Computed values

According to PET-MAD-S 1.6 (machine-learned potential), Ra2SH2 in I4/mmm, tetragonal has a formation enthalpy of -1.12 eV atom⁻¹. At the DFT-LDA level, NiMnCeGe2 in I-4m2, tetragonal (remark: doubtful: it includes the strain energy of another functional's geometry) shows a formation enthalpy of -0.48 eV atom⁻¹. According to DFT (PBEsol), Al3Ga3InSb7 in R3m, rhombohedral has a cell volume per atom of 29.7 Å³ per atom. According to DFT (PBEsol), V2Bi3ScO9 in C2/m, monoclinic has a cell volume per atom of 12.5 Å³ per atom. According to vdW-DF2, VHf2S2Se4 in Cm, monoclinic (+2% (001) biaxial strain, out-of-plane dimension fixed) (remark: doubtful: the result may owe much to the strain of another method's geometry) has a DOS near EF (about ±0.2 eV) of 0.488 states/eV per atom. According to PET-OMat-S (machine-learned potential), Al5Ni3 in C2/m, monoclinic has a bulk modulus B of 111 GPa. At the r2SCAN meta-GGA level, Al4Co4TaTi3 in Pmm2, orthorhombic (+0.5% isotropic strain within the (001) plane) shows a cell volume per atom of 13.7 Å³ per atom. At the WC level, Ga2Al2P3Sb in Cm (remark: doubtful: it includes the strain energy of another functional's geometry) shows a formation enthalpy of -0.37 eV atom⁻¹. According to DFT (PBEsol), In3Al3Se2S4 in P1, triclinic has a volumetric mass density of 4.673 g/cm3, an avg. NN distance rNN of 2.541 Å, a cell parameter a of 6.155 Å, a cell length b of 6.164 Å, a unit cell dimension c of 7.957 Å and an average distance from the Al site to its 6 nearest neighbors of 2.467 Å. At the DFT (PBEsol) level, ZnSn2PbTe4 in Pmm2, orthorhombic (0.5 GPa) shows a reflectance at 589 nm of 67.11 %, a real refractive index (589 nm) of 4.116, a k at 589 nm of 4.888, a real refractive index (193 nm) of 1.227 and a k at 193 nm of 2.030. Measurements on C10H5Cl2NO2 (P-1) at ambient pressure find a volume of 11.82 Å³/atom (173 K, diffraction). At the rVV10 level, C10H5Cl2NO2 in P-1, triclinic (2 GPa) shows a cell volume per atom of 10.2 Å³ per atom. According to r2SCAN meta-GGA, Al2CdZnCu4Te8 in Amm2, orthorhombic (+1% (001) biaxial strain, out-of-plane dimension fixed) has an avg. NN distance rNN of 2.613 Å, a d_min(Cd–first shell) of 2.812 Å and a largest Cd–ligand distance in the first coordination shell of 2.813 Å.